DFT results

When the (010) surface of Ag2GeS3 (Cmc21) (7.0 Å film) is calculated with HSE06@PBE, the ionization potential is 6.6 eV.
We ran DFT (LDA) on a 2D sheet of Mo₃S₄Te₂ (remark: doubtful) and found that its ionization potential is 4.9 eV.
We ran DFT-PBEsol on the ordered Sn₀.₅Si₀.₅O₂(010) surface (No. 65) (9.7 Å thick layer) and found that its ionization potential is 7.0 eV.
When the zinc oxide(110) surface (No. 216) (9.8 Å thick layer) is calculated with DFT (LDA), the ionization potential is 6.4 eV. Experiment gives ZnO (P63mc) an ionisation energy of 7.4 eV.
We ran AM05 on the GST(010) surface (No. 8) (6.0 Å thick layer) and found that its ionization potential is 4.4 eV.
We ran DFT-PBEsol on the (11-20) surface of Ga3AsSb2 (P3m1) (4.2 Å film) and found that its ionization potential is 5.0 eV.
We ran PBE+D3(BJ) on a sheet of Sb2SeTe2 (R3m) (2 layers) (remark: doubtful) and found that its ionization potential is 4.4 eV.
We ran rSCAN on the Sr₃P₄(010) surface (No. 43) (12.9 Å thick layer) and found that its ionization potential is 3.4 eV.
We ran DFT (LDA) on the B1 rubidium chloride(001) surface (13.1 Å thick layer) and found that its ionization potential is 6.2 eV.
We ran HSE06@PBE on the ordered Ge₀.₅Si₀.₅O₂(001) surface (No. 4) (7.1 Å thick layer) and found that its ionization potential is 9.5 eV.
We ran DFT (LDA) on a 2D sheet of PbZrBr₆ (No. 149) (2 layers thick) and found that its ionization potential is 7.1 eV.
When the β-silicon nitride(0001) surface (No. 176) (4.4 Å thick layer) is calculated with DFT-r2SCAN, the ionization potential is 6.0 eV.
When a 2D sheet of Bi₂OS₂ is calculated with DFT-PBEsol, the ionization potential is 5.3 eV.
We ran HSE06@PBE on a 2D sheet of indium(III) bromide (No. 12) (2 layers thick) and found that its ionization potential is 8.1 eV.
We ran PBE+D3(BJ) on the Ga₂AlAs₃(010) surface (No. 44) (18.1 Å thick layer) and found that its ionization potential is 5.0 eV.
We ran DFT (LDA) on the Cd₂ZnSeTe₂(010) surface (No. 44) (4.4 Å thick layer) and found that its ionization potential is 5.5 eV.
When the CuPt-ordered In₀.₅Ga₀.₅Sb(112̄0) surface (No. 160) (8.9 Å thick layer) is calculated with DFT-PBEsol, the ionization potential is 4.6 eV.
We ran PBEsol+D3 on a sheet of α-SnO (P4/nmm) (4 layers) and found that its ionization potential is 4.1 eV. When SnO (P4/nmm) is measured, the ionisation energy is 4.65 eV (film, p-type, measured in air, photoelectron spectroscopy in air).
We ran optB88-vdW on a 2D sheet of indium monoselenide (No. 160) (1 monolayer) and found that its ionization potential is 6.2 eV.
When the wurtzite beryllium oxide(101̄0) surface (No. 186) (14.0 Å thick layer) is calculated with DFT-PBEsol, the ionization potential is 7.1 eV.
When the MgCaO₂(101̄0) surface (No. 166) (5.5 Å thick layer) is calculated with DFT-PBE, the ionization potential is 4.1 eV.
When a 2D sheet of CdGeBr₆ (No. 146) (1 monolayer) is calculated with PBE+D3(BJ), the ionization potential is 6.9 eV.
We ran DFT-r2SCAN on a 2D sheet of Zn₂PBr (No. 160) (3 layers thick) (remark: doubtful) and found that its ionization potential is 4.2 eV.
When the B3 beryllium telluride(110) surface (17.8 Å thick layer) is calculated with r2SCAN+D4, the ionization potential is 5.5 eV.
We ran DFT (LDA) on the Al₄PAsSb₂(010) surface (No. 8) (6.2 Å thick layer) and found that its ionization potential is 5.2 eV.
When the A-type scandium oxide(0001) surface (16.7 Å thick layer) is calculated with RPBE, the ionization potential is 6.6 eV.
When the HgMgSeTe(112̄0) surface (No. 160) (11.2 Å thick layer) is calculated with DFT-PBE, the ionization potential is 5.3 eV.
We ran DFT-PBEsol on the ScInAlN₃(112̄0) surface (No. 156) (6.2 Å thick layer) and found that its ionization potential is 4.5 eV.
When the ordered Hf₀.₅Ti₀.₅O₂(010) surface (No. 18) (5.1 Å thick layer) is calculated with DFT-PBEsol, the ionization potential is 6.8 eV.
We ran DFT-r2SCAN on the (11-20) surface of Hg2AsI (R3m) (6.7 Å film) and found that its ionization potential is 5.6 eV.
When a 2D sheet of gallium selenide (No. 187) (2 layers thick) is calculated with PBE+D3(BJ), the ionization potential is 5.4 eV. When GaSe (P-6m2) is measured, the ionisation energy is 5.4 eV (ultraviolet photoemission in ultrahigh vacuum).
We ran r2SCAN+D4 on a sheet of InGaSSe (R3m) (1 layer) (remark: doubtful) and found that its ionization potential is 6.1 eV.